Calculated properties

## monoclinic Al2 Cu3 (C2/m), (100)-oriented surface, 3.5-Å-thick slab
DFT (PBEsol) results
mean NN distance: 2.495 Å
film thickness t from the outermost nuclear positions: 2.360 Å
shortest nearest-neighbor distance: 2.485 Å

## hexagonal Cr1 Ge3 La1 (P63/mmc), Mn(Cr), dopant: Mn, 25%
r2SCAN meta-GGA results
average DOS within approximately ±0.4 eV of the Fermi level: 0.363 states/eV per atom
spin polarization near EF: 17.90 %
net spin magnetic moment per cell: 9.834 μB
maximum spin magnetic moment on a single atom: 3.420 μB

## Cs3BiSbBr9 (P3m1)
DFT (PBE) results
unit-cell edge length a: 8.177 Å
c: 10.01 Å

## NaBaPdH3 (P63/mmc), Sr substituting for Na, 1 in 6
DFT (PBE) results
unit-cell edge length a: 6.046 Å
c: 6.399 Å
⟨dNN⟩ (dopant site, 6-fold coordination): 2.579 Å
ΔV/V (per-atom volumes): 1.789 %

## α-PbO (P4/nmm), neutral O vacancy, 32-atom cell, O-rich
MACE-MPA-0 (machine-learned potential) results
remark: doubtful: it includes the strain energy of another functional's geometry
formation energy E_f: 3.54 eV

## TiCoCuAl (Pmm2)
r2SCAN meta-GGA results
formation energy: -0.16 eV per atom

## rhombohedral Ge4 Ni1 Ru1 (R-3m)
r2SCAN meta-GGA results
average DOS within approximately ±0.4 eV of the Fermi level: 0.452 states/eV per atom

## tetragonal In1 Mg1 (P4/mmm)
DFT (PBEsol) results
atomic volume: 22.4 Å3/atom
experiment: volume = 23.03 Å³/atom (diffraction)

## tetragonal C1 Hf1 N1 Ti1 (P4mm), P(N) (next to 1 Hf and 5 Ti), 1/8 substitution
DFT (PBEsol) results
ΔE_sub: 2.88 eV

## hexagonal Ba1 Sn5 (P6/mmm), Ge(Sn) (4-fold site), dopant: Ge, 20%
DFT (PBEsol) results
average DOS within approximately ±0.4 eV of the Fermi level: 0.470 states/eV per atom

## hexagonal ordered FeSe0.5Te0.5 (P-6m2), (11-20)-oriented surface, 3.9-Å-thick slab
DFT (PBE) results
remark: doubtful: it includes the strain energy of another functional's geometry
specific surface energy: 0.55 J/m^2

## Ga2S2Te (I41md), Ge substituting for Ga, 1 in 12
r²SCAN+rVV10 results
remark: doubtful: it includes the strain energy of another functional's geometry
ΔE_sub: 2.02 eV

## orthorhombic Ca1 Hf2 O5 (Cmcm), N(O) (next to 2 Ca and 2 Hf), 1/20 substitution
DFT-LDA results
net spin magnetic moment per cell: 0.998 μB

## tetragonal ordered Mg0.5Cd0.5GeAs2 (I-4)
DFT (PBEsol) results
remark: doubtful: the gap is so narrow that the bands may be inverted
hole effective mass (harmonic mean over directions): 0.065 m0

## trigonal As1 Ga3 Sb2 (P3m1), (11-20)-oriented surface, 4.3-Å-thick slab
revPBE results
VBM depth below vacuum: 4.78 eV

## Ge3Si7 (Cm), neutral Si vacancy (site 2 of 7), 30-atom cell, Si-rich
DFT-LDA results
formation energy E_f: 2.54 eV

## rhombohedral Ge1 Se6 Sn2 (R-3), free-standing 2D crystal, layer number N = 1
DFT-LDA results
computed Eg (direct): 0.751 eV

## As1 I3 P3 Sb3, free-standing 2D crystal
DFT (PBEsol) results
remark: doubtful: it includes the strain energy of another functional's geometry
E_mix (reference: As4P3I3 and Sb4P3I3 sheets of the same type): 1.614 meV atom⁻¹

## cubic gallium antimonide, Cd(Ga), dopant: Cd, 12.5%
DFT (PBEsol) results
computed HOMO-LUMO gap: 0.000 eV

## rhombohedral Al1 In1 Mg1 O4 (R3m)
DFT (PBE) results
unit-cell edge length a: 3.316 Å
c: 25.41 Å

## orthorhombic As1 K1 Mg1 (Pmmn), Ag(Mg), 1 in every 8, with -3% equibiaxial strain parallel to (100) in the ordered crystal's frame
DFT (PBE) results
ΔE_sub: 1.71 eV

## tetragonal ditungsten boride (W2B) (I4/mcm), V(W)^{0}, 24-atom supercell at -2% equibiaxial strain parallel to (001), B-rich growth conditions
r2SCAN meta-GGA results
formation energy E_f: 2.05 eV

## trigonal tellurium (P3221), (0001)-oriented surface, 9.9-Å-thick slab
DFT (PBE) results
E_vac − EF: 4.42 eV
experiment: Te (P3121): work function = 4.73 eV (thermal work function)

## Al3 Ru2, (001)-oriented film, ~7 Å thick
DFT (PBE) results
E_vac − EF: 3.27 eV

## monoclinic ordered W0.5Mo0.5STe (Cm), free-standing 2D crystal, layer number N = 1
r²SCAN+rVV10 results
CBM depth below vacuum: 3.87 eV

## monoclinic ordered CuIn0.5Al0.5O2 (C2/m)
DFT (PBEsol) results
computed widest DOS gap near the Fermi level EF: 0.914 eV
computed HOMO-LUMO gap: 0.914 eV

## In2NP (P3m1), (11-20) surface, 3.9 Å film
PW91 results
CBM depth below vacuum: 3.72 eV

## tetragonal silver(II) oxide, (001)-oriented surface, 11.5-Å-thick slab
LAK results
VBM depth below vacuum: 6.07 eV

## triclinic Hf3 N7 Zr4 (P-1), C(N) (next to 6 Zr), 1/14 substitution
r2SCAN meta-GGA results
ΔE_sub: 1.32 eV

## magnesium metasilicate ilmenite, (0001)-oriented surface, 9.2-Å-thick slab
PBE0@PBE results
VBM depth below vacuum: 6.86 eV

## monoclinic Ge3 Sb2 Se6 (Cm), Cd(Sb) (site 1 of 2), 1/6 substitution
DFT-LDA results
remark: doubtful: it includes the strain energy of another functional's geometry
ΔE_sub: -0.88 eV

## CaMg9Fe2 (P6/mmm)
DFT-LDA results
net magnetic moment μ: 0.40 μB per atom